Relaxed structures from a DFT study of Gd on As's site in As2Se3 (C2/m)

They can include metastable forms and reference structures, such as a clean host or a free molecule. Learned potentials proposed many of the starting structures, and made any amorphous part.

A periodic cell (19 As, 1 Gd and 30 Se atoms, charge -2), relaxed in HSE06 with forces of up to 0.11 eV/Å left:
50
Lattice="-0.8078 0 9.4708 6.8407 -9.333 0.0162 6.8407 9.333 0.0162" pbc="T T T"
Se 5.073 -5.718 0.228
Se 5.148 -2.047 0.313
Se 11.826 -0.059 0.347
Se 5.162 1.926 0.336
Se 5.012 5.59 0.306
As 2.834 1.86 1.227
As 2.889 -1.865 1.321
As 9.51 3.633 1.258
As 9.634 -3.619 1.446
As 9.606 -0.211 1.459
Se 6.981 -3.895 2.601
Se 6.945 -0.083 2.613
Se 7.204 3.678 2.685
Se 7.231 -7.536 2.81
Se 10.303 -1.926 3.046
Se 7.298 7.412 2.976
Se 3.683 -0.054 3.218
Se 3.495 3.822 3.212
Se 10.248 1.691 3.299
Se 3.694 -3.773 3.405
As 7.956 1.777 3.966
As 8.109 -5.607 4.08
As 7.169 -1.989 4.125
As 1.453 -0.011 4.15
As 8.327 5.699 4.433
As 4.792 -2.059 4.927
As 4.819 -5.742 5.35
As 4.929 1.936 5.284
As 4.728 5.613 5.434
As 11.583 -0.057 5.455
Se 2.663 1.917 6.105
Se 9.36 -0.081 6.337
Se 9.454 3.619 6.286
Se 9.356 -3.763 6.403
Se 2.143 -2.057 6.431
Se 5.749 -3.816 6.544
Se 5.956 0.103 6.47
Se 5.856 3.816 6.649
Se 5.814 -7.602 6.738
Se 5.658 7.44 6.822
Gd 3.53 -0.067 7.933
As 3.306 -3.825 8.012
As 10.056 -1.849 8.071
As 10.237 1.804 8.31
As 3.417 3.798 8.265
Se 7.968 -5.816 9.122
Se 7.831 -1.885 9.208
Se 7.899 1.963 9.184
Se 7.947 5.543 9.276
Se 1.072 -0.088 9.387

A periodic cell (19 As, 1 Gd and 30 Se atoms, charge +2), relaxed in HSE06 with forces of up to 0.19 eV/Å left:
50
Lattice="-0.8078 0 9.4708 6.8407 -9.333 0.0162 6.8407 9.333 0.0162" pbc="T T T"
Se 5.055 -5.551 0.339
Se 5.058 5.552 0.343
Se 11.896 0 0.466
Se 5.066 -1.208 0.588
Se 5.067 1.202 0.583
As 9.567 -3.742 1.381
As 2.58 -1.737 1.377
As 9.582 0 1.372
As 2.578 1.741 1.373
As 9.563 3.74 1.376
Se 7.108 -3.643 2.62
Se 7.107 3.639 2.617
Se 7.031 -7.387 2.733
Se 7.029 7.386 2.733
Se 7.135 -0.003 2.855
Se 3.428 -3.785 3.162
Se 3.186 -0.001 3.216
Se 3.429 3.779 3.159
Se 10.317 -1.881 3.322
Se 10.316 1.874 3.317
As 8.03 -5.525 4.034
As 8.028 5.521 4.032
As 8.075 -1.891 4.101
As 0.99 -0.003 4.127
As 8.074 1.887 4.098
As 4.765 -1.963 5.229
As 4.773 1.957 5.238
As 4.901 -5.627 5.389
As 11.741 -0.001 5.422
As 4.905 5.623 5.392
Se 2.46 -2.036 5.978
Se 2.468 2.033 5.985
Se 9.561 -0.002 6.413
Se 9.53 -3.764 6.468
Se 5.681 -0.006 6.546
Se 9.527 3.761 6.466
Se 5.845 -3.688 6.602
Se 5.848 3.684 6.611
Se 5.918 -7.45 6.702
Se 5.921 7.448 6.701
Gd 3.055 -0.007 7.76
As 3.31 -3.957 8.183
As 3.314 3.954 8.185
As 10.276 -1.787 8.287
As 10.275 1.782 8.284
Se 7.905 -5.494 9.175
Se 7.992 -1.795 9.2
Se 7.99 1.787 9.201
Se 7.903 5.488 9.172
Se 0.721 -0.002 9.384

A periodic cell (19 As, 1 Gd and 30 Se atoms), relaxed in DD-RSH-CAM:
50
Lattice="-0.8078 0 9.4708 6.8407 -9.333 0.0162 6.8407 9.333 0.0162" pbc="T T T"
Se 4.994 -5.66 0.307
Se 11.824 0 0.345
Se 4.997 5.66 0.303
Se 5.113 -2.026 0.464
Se 5.114 2.027 0.458
As 9.514 -3.697 1.328
As 9.531 0.001 1.295
As 9.511 3.698 1.328
As 2.756 -1.866 1.356
As 2.755 1.867 1.354
Se 7.061 -3.76 2.686
Se 7.032 -0.002 2.66
Se 7.056 3.759 2.683
Se 7.133 -7.45 2.813
Se 7.13 7.449 2.815
Se 10.227 -1.847 3.206
Se 3.491 -0.002 3.247
Se 10.224 1.846 3.204
Se 3.447 -3.815 3.265
Se 3.451 3.811 3.266
As 7.982 -1.859 4.019
As 7.978 1.857 4.016
As 1.25 -0.001 4.132
As 8.066 -5.576 4.159
As 8.061 5.573 4.157
As 4.738 -1.96 5.253
As 4.74 1.958 5.254
As 4.785 -5.623 5.402
As 11.68 0 5.44
As 4.782 5.623 5.399
Se 2.531 -1.937 6.214
Se 2.533 1.935 6.214
Se 9.437 0 6.285
Se 9.423 -3.698 6.357
Se 5.849 -0.004 6.447
Se 9.425 3.698 6.36
Se 5.785 -3.742 6.677
Se 5.783 3.741 6.678
Se 5.783 -7.482 6.78
Se 5.781 7.482 6.777
Gd 3.515 -0.002 8.087
As 3.394 -3.81 8.244
As 10.17 -1.842 8.162
As 10.17 1.84 8.164
As 3.396 3.806 8.243
Se 7.92 -5.626 9.219
Se 7.862 -1.868 9.175
Se 7.861 1.862 9.174
Se 7.919 5.623 9.215
Se 0.999 -0.001 9.389

A periodic cell (19 As, 1 Gd and 30 Se atoms, charge -2), relaxed in DD-RSH-CAM:
50
Lattice="-0.8078 0 9.4708 6.8407 -9.333 0.0162 6.8407 9.333 0.0162" pbc="T T T"
Se 5.03 -5.704 0.216
Se 5.13 -2.055 0.346
Se 11.85 -0.037 0.315
Se 5.158 1.926 0.349
Se 5.048 5.603 0.274
As 9.501 3.618 1.246
As 2.794 1.861 1.273
As 2.832 -1.911 1.374
As 9.613 -0.195 1.444
As 9.635 -3.609 1.459
Se 7.027 -3.867 2.591
Se 6.984 -0.064 2.615
Se 7.174 3.681 2.698
Se 7.249 -7.513 2.835
Se 7.291 7.402 2.946
Se 10.343 -1.902 3.052
Se 3.673 -0.068 3.237
Se 3.525 3.818 3.24
Se 3.661 -3.805 3.336
Se 10.272 1.73 3.252
As 7.991 1.789 3.985
As 8.122 -5.609 4.104
As 7.243 -1.973 4.121
As 1.468 -0.072 4.218
As 8.313 5.641 4.372
As 4.846 -2.013 4.956
As 4.859 1.914 5.249
As 4.813 -5.696 5.34
As 11.599 -0.042 5.443
As 4.739 5.588 5.414
Se 2.604 1.916 6.117
Se 2.195 -2.001 6.35
Se 9.373 -0.067 6.33
Se 9.446 3.633 6.276
Se 9.381 -3.754 6.395
Se 5.865 0.01 6.438
Se 5.77 -3.79 6.566
Se 5.832 3.754 6.649
Se 5.796 -7.562 6.741
Se 5.695 7.445 6.795
Gd 3.449 -0.072 7.978
As 3.347 -3.818 8.089
As 10.139 -1.873 8.111
As 10.189 1.784 8.226
As 3.411 3.784 8.263
Se 7.951 -5.786 9.162
Se 7.863 -1.906 9.22
Se 7.871 1.923 9.154
Se 7.932 5.563 9.264
Se 1.018 -0.076 9.44

A periodic cell (19 As, 1 Gd and 30 Se atoms, charge +2), relaxed in DD-RSH-CAM with forces of up to 0.14 eV/Å left:
50
Lattice="-0.8078 0 9.4708 6.8407 -9.333 0.0162 6.8407 9.333 0.0162" pbc="T T T"
Se 5.063 -5.547 0.333
Se 5.065 5.548 0.336
Se 11.91 0.001 0.462
Se 5.075 -1.21 0.594
Se 5.076 1.203 0.589
As 9.563 -3.739 1.376
As 2.576 -1.745 1.385
As 9.591 0 1.374
As 2.574 1.748 1.382
As 9.558 3.738 1.371
Se 7.111 -3.638 2.615
Se 7.11 3.632 2.611
Se 7.031 -7.381 2.731
Se 7.029 7.38 2.732
Se 7.141 -0.003 2.853
Se 3.437 -3.783 3.163
Se 3.19 -0.001 3.226
Se 3.439 3.777 3.161
Se 10.33 -1.883 3.33
Se 10.328 1.877 3.326
As 8.033 -5.524 4.043
As 8.03 5.518 4.04
As 8.078 -1.889 4.112
As 0.99 -0.003 4.138
As 8.076 1.885 4.109
As 4.756 -1.964 5.217
As 4.764 1.958 5.226
As 4.899 -5.627 5.38
As 11.738 -0.001 5.412
As 4.903 5.624 5.383
Se 2.442 -2.038 5.979
Se 2.45 2.035 5.986
Se 9.554 -0.001 6.408
Se 9.522 -3.762 6.465
Se 5.677 -0.006 6.539
Se 9.519 3.76 6.462
Se 5.835 -3.68 6.61
Se 5.839 3.677 6.618
Se 5.913 -7.448 6.708
Se 5.916 7.446 6.707
Gd 3.056 -0.007 7.763
As 3.314 -3.946 8.173
As 3.318 3.943 8.174
As 10.287 -1.794 8.28
As 10.286 1.79 8.277
Se 7.897 -5.496 9.176
Se 7.991 -1.795 9.201
Se 7.989 1.787 9.202
Se 7.894 5.491 9.174
Se 0.715 -0.002 9.388

A periodic cell (20 As and 30 Se atoms), relaxed in HSE06 with forces of up to 0.10 eV/Å left:
50
Lattice="-0.8078 0 9.4708 6.8407 -9.333 0.0162 6.8407 9.333 0.0162" pbc="T T T"
Se 5.005 -5.558 0.229
Se 5 -1.815 0.19
Se 4.97 1.846 0.233
Se 4.948 5.57 0.322
Se 11.82 0.017 0.354
As 9.534 -3.766 1.339
As 2.695 -1.779 1.264
As 9.546 -0.029 1.33
As 2.63 1.84 1.254
As 9.501 3.703 1.284
Se 7.093 -7.449 2.729
Se 7.032 -3.707 2.729
Se 7.054 0.007 2.717
Se 7.158 3.776 2.735
Se 7.148 7.446 2.804
Se 10.23 -1.862 3.172
Se 3.456 0.038 3.172
Se 10.265 1.828 3.218
Se 3.395 3.795 3.168
Se 3.538 -3.723 3.339
As 8.021 -5.583 4.063
As 8.012 -1.855 4.054
As 1.255 0.015 4.09
As 8.04 1.866 4.058
As 8.125 5.622 4.178
As 4.581 -2.018 5.196
As 4.741 -5.647 5.38
As 4.82 1.904 5.427
As 4.817 5.625 5.426
As 11.664 -0.009 5.461
Se 2.454 -1.866 6.209
Se 2.577 1.95 6.217
Se 9.422 -3.683 6.321
Se 9.437 -0.015 6.328
Se 9.378 3.688 6.328
Se 5.678 -3.745 6.628
Se 5.75 -7.489 6.793
Se 5.633 0.031 6.771
Se 5.76 3.782 6.784
Se 5.799 7.464 6.772
As 3.291 -3.777 8.132
As 3.427 0.019 8.089
As 10.112 -1.871 8.163
As 10.199 1.851 8.214
As 3.295 3.736 8.165
Se 7.86 -1.834 9.146
Se 7.843 -5.615 9.163
Se 7.868 1.923 9.231
Se 7.853 5.597 9.216
Se 0.946 -0.025 9.264
